GGA-PBEsol predicts that tetragonal copper(II) oxide (space group P4₂/mmc) (remark: without LO-TO splitting) has a highest phonon wavenumber at q = 0 (without LO–TO splitting) of 543 cm⁻¹. Experimentally, CuO (monoclinic tenorite, C2/c) has a highest zone-centre phonon of 633.5 cm⁻¹ (powder, in situ Raman).

rVV10 predicts that orthorhombic gold difluoride (space group Cmce) (uniaxial [001] strain of -2%) (remark: without LO-TO splitting) has a highest phonon wavenumber at q = 0 (without LO–TO splitting) of 455 cm⁻¹.

r²SCAN gives orthorhombic Ga₂BN₂P (space group Imm2) (uniaxial [001] strain of +1%) (remark: without LO-TO splitting) a highest phonon wavenumber at q = 0 (without LO–TO splitting) of 809 cm⁻¹.

GGA-PBEsol gives trigonal ordered Mg₀.₂₅Zn₀.₇₅Te (space group P3m1) (remark: without LO-TO splitting) a highest phonon wavenumber at q = 0 (without LO–TO splitting) of 281 cm⁻¹.

GGA-PBEsol predicts that tetragonal Al₈NP₇ (space group P4̄m2) (remark: without LO-TO splitting) has a highest phonon wavenumber at q = 0 (without LO–TO splitting) of 539 cm⁻¹.

SevenNet-l3i5 (machine-learned potential) gives monoclinic SnTaNbO₆ (tin tantalum niobium oxide) (space group Cm) (remark: without LO-TO splitting) a highest phonon wavenumber at q = 0 (without LO–TO splitting) of 796 cm⁻¹.

r²SCAN predicts that rhombohedral Ba₂LaTaSe₆ (barium lanthanum tantalum selenide) (space group R3̄) (remark: without LO-TO splitting) has a highest phonon wavenumber at q = 0 (without LO–TO splitting) of 250 cm⁻¹.

GGA-PBEsol gives hexagonal Cu₃O (copper oxide) (space group P6₃22) (fixed Cu₃N cell) (remark: without LO-TO splitting) a highest phonon wavenumber at q = 0 (without LO–TO splitting) of 425 cm⁻¹.

PET-OMat-S (machine-learned potential) gives tetragonal Ca₂PtInN (calcium platinum indium nitride) (space group P4/mmm) (remark: without LO-TO splitting) a highest phonon wavenumber at q = 0 (without LO–TO splitting) of 745 cm⁻¹.

r²SCAN predicts that tetragonal Cs₂SnCl₅I (space group I4mm) (fixed Cs₂GeCl₅I cell) (remark: without LO-TO splitting) has a highest phonon wavenumber at q = 0 (without LO–TO splitting) of 298 cm⁻¹.

HSE gives PbGe3 (space group I-42d) (remark: without LO-TO splitting) a highest phonon wavenumber at q = 0 (without LO–TO splitting) of 273 cm⁻¹.

GGA-PBEsol predicts that Ag2PtCu2Al3 (space group Cmm2) (remark: without LO-TO splitting) has a highest phonon wavenumber at q = 0 (without LO–TO splitting) of 311 cm⁻¹.

HSE predicts that tetragonal CaCuMgSi₂ (calcium copper magnesium silicide) (space group I4̄m2) (remark: without LO-TO splitting) has a highest phonon wavenumber at q = 0 (without LO–TO splitting) of 453 cm⁻¹.

GGA-PBEsol gives rhombohedral sodium manganese trichloride (space group R3̄) (+3% biaxial strain parallel to (112̄0), zero out-of-plane strain) (remark: without LO-TO splitting) a highest phonon wavenumber at q = 0 (without LO–TO splitting) of 226 cm⁻¹.

GGA-PBEsol predicts that CaAl2Ge2O8 (space group P-3) (remark: without LO-TO splitting) has a highest phonon wavenumber at q = 0 (without LO–TO splitting) of 1054 cm⁻¹.

GGA-PBEsol gives tetragonal BaAuZnGe₂ (barium gold zinc germanide) (space group I4mm) (remark: without LO-TO splitting) a highest phonon wavenumber at q = 0 (without LO–TO splitting) of 177 cm⁻¹.

PET-OMat-S (machine-learned potential) gives trigonal V₆CN₅ (space group P3̄m1) (remark: without LO-TO splitting) a highest phonon wavenumber at q = 0 (without LO–TO splitting) of 695 cm⁻¹.

Stillinger-Weber (force field) gives rhombohedral Cd₃ZnS₃Te (space group R3m) (remark: without LO-TO splitting) a highest phonon wavenumber at q = 0 (without LO–TO splitting) of 402 cm⁻¹.

GGA-PBEsol gives InGa2S2 (space group R3m) (remark: without LO-TO splitting) a highest phonon wavenumber at q = 0 (without LO–TO splitting) of 205 cm⁻¹.

r²SCAN gives rhombohedral barium germanate (space group R3̄) (biaxially strained by +1% in the (112̄0) plane) (remark: without LO-TO splitting) a highest phonon wavenumber at q = 0 (without LO–TO splitting) of 690 cm⁻¹.

r²SCAN gives RbTlI2O6 (space group Pm) (on the lattice of KRbI2O6) (remark: without LO-TO splitting) a highest phonon wavenumber at q = 0 (without LO–TO splitting) of 797 cm⁻¹.

PET-OMat-S (machine-learned potential) gives tetragonal Ca-Mg compound Ca₅Mg (space group P4/mmm) (remark: without LO-TO splitting) a highest phonon wavenumber at q = 0 (without LO–TO splitting) of 187 cm⁻¹.

PET-OMat-S+D3(BJ) (machine-learned potential) gives trigonal Ga₃PSb₂ (space group P3m1) (remark: without LO-TO splitting) a highest phonon wavenumber at q = 0 (without LO–TO splitting) of 346 cm⁻¹.

HSEsol gives ScRhNiCd (space group F-43m) (remark: without LO-TO splitting) a highest phonon wavenumber at q = 0 (without LO–TO splitting) of 230 cm⁻¹.